Calculated properties

Q: What does HSE06@PBE give for Li2BiF5 (I4/m) (remark: doubtful: the cell may not be fully relaxed)?
A: The theoretical lowest direct band-gap energy E_dir is 5.343 eV.

Task: estimate the TPSS result for cubic HfO2 (Fm-3m).
Answer: theoretical lowest direct band-gap energy E_dir 3.882 eV
Experiment gives HfO2 (monoclinic, P21/c) a smallest direct gap of 5.61 eV (powder, 300 K, diffuse reflectance).

Task: estimate the optB88-vdW result for a nanosheet of SnZrS4.
Answer: theoretical lowest direct band-gap energy E_dir 0.828 eV

Q: What does DFT-PBEsol give for CuInF4 (C2/m) ((001) biaxial strain, ε = -0.8%) (remark: doubtful: the gap is so narrow that the bands may be crossed or inverted)?
A: The theoretical lowest direct band-gap energy E_dir is 0.146 eV.

Q: What does GW (G0W0 from PBE) give for rhombohedral germanium selenide ((0001) biaxial strain, ε = +1%) (remark: doubtful: the gap is so narrow that the bands may be crossed or inverted)?
A: The theoretical lowest direct band-gap energy E_dir is 0.157 eV.
In the lab, unstrained GeSe (Pnma) shows a smallest direct gap of 1.15 eV (single crystal, room-temperature absorption).

Q: What does HSE06@PBE give for cubic LaAlO3 (Pm-3m) (+3% uniaxial strain along [001], other dimensions held)?
A: The theoretical lowest direct band-gap energy E_dir is 5.055 eV.
Experimentally, unstrained LaAlO3 (R-3c) has a band gap of 5.6 eV (single crystal, optical measurement).

Q: What does DFT-HSE06 give for ZnSnO2 (P4/nmm)?
A: The theoretical lowest direct band-gap energy E_dir is 2.111 eV.

Task: estimate the GW (G0W0 from PBE) result for cubic lithium niobate.
Answer: theoretical lowest direct band-gap energy E_dir 3.529 eV
Measurements on LiNbO3 (R3c) find a smallest direct gap of 4.0 eV (single crystal, 298 K, direct transition).

Task: estimate the DFT-PBEsol result for Cu8O3S (P-42m) (ε = +2% along [110], all other strain components zero).
Answer: theoretical lowest direct band-gap energy E_dir 0.680 eV

Q: What does PBE+D3 give for Mg2GeSiN4 (P2_1) ((010) biaxial strain, ε = +1%)?
A: The theoretical lowest direct band-gap energy E_dir is 3.503 eV.

Q: What does HSE06@PBE give for Al2PSb (R3m) (+2.4% shear strain between [1-100] and [11-20])?
A: The theoretical lowest direct band-gap energy E_dir is 0.854 eV.

Task: estimate the DFT-PBE result for cubic barium titanate ((001) biaxial strain, ε = +2%).
Answer: theoretical lowest direct band-gap energy E_dir 1.806 eV
In experiments on unstrained BaTiO3 (Pm-3m), the band gap is 3.41 eV (thermal gap from high-temperature equilibrium conductivity (above 600 C), conductivity minimum vs PO2).

Task: estimate the DFT (LDA) result for YLuAl2O6 (P-3m1) ((0001) biaxial strain, ε = +2%).
Answer: theoretical lowest direct band-gap energy E_dir 3.675 eV

Q: What does r2SCAN+D3(BJ) give for Mg2AsI (R3m)?
A: The theoretical lowest direct band-gap energy E_dir is 1.291 eV.

Task: estimate the HSE06@PBE result for ordered CdSe0.5Te0.5 (Cm) ((001) biaxial strain, ε = -2%).
Answer: theoretical lowest direct band-gap energy E_dir 1.065 eV

Task: estimate the rev-vdW-DF2 result for a nanosheet of Tl3Ga3Se4Te2.
Answer: theoretical lowest direct band-gap energy E_dir 0.794 eV

Q: What does r2SCAN+D3(BJ) give for BaSrP4O12 (P2/m) ([100], [010] shear strain component = +0.75%)?
A: The theoretical lowest direct band-gap energy E_dir is 5.908 eV.

Task: estimate the DFT-PBEsol result for B20 RuGe (remark: doubtful: the gap is so narrow that the bands may be crossed or inverted).
Answer: theoretical lowest direct band-gap energy E_dir 0.239 eV
As measured, it has a band gap of 0.15 eV (B20 cubic, ceramic, electrical resistivity).

Task: estimate the r2SCAN+rVV10 result for In6Te3Se2S (Cm) ([010], [001] shear strain component = +3.38%).
Answer: theoretical lowest direct band-gap energy E_dir 0.341 eV

Task: estimate the LDA+U result for ZrSn2GeO8 (Cmm2).
Answer: theoretical lowest direct band-gap energy E_dir 1.638 eV

Q: What does PBE+D4 give for Cd2SSe (P3m1) (+0.75% biaxial strain in the (0001) plane)?
A: The theoretical lowest direct band-gap energy E_dir is 0.741 eV.

Q: What does HSE06@PBE give for La3NbO7 (Cmcm) (uniaxial strain ∥ [100]: -2.4%)?
A: The theoretical lowest direct band-gap energy E_dir is 4.872 eV.

Task: estimate the HSE06@PBE result for Mg3Zn3Al4N8 (C2) (uniaxial strain ∥ [010]: +1.5%).
Answer: theoretical lowest direct band-gap energy E_dir 3.362 eV

Q: What does HSE06@PBE give for GaN (P63/mmc)?
A: The theoretical lowest direct band-gap energy E_dir is 2.386 eV.
Experiment gives GaN (wurtzite, P63mc) a band gap of 3.39 eV (298 K).